Computed values

At the SCAN level, ZrAu2 (I4/mmm) (remark: doubtful: it includes the strain energy of another functional's geometry) shows an energy of formation of -0.82 eV/atom.
According to r²SCAN+D3(BJ)-ATM, monoclinic V2O5 (C2/m) has a volume of 11.8 Å³/atom. When V2O5 (C2/m) is measured, the volume is 12.42 Å³/atom (diffraction).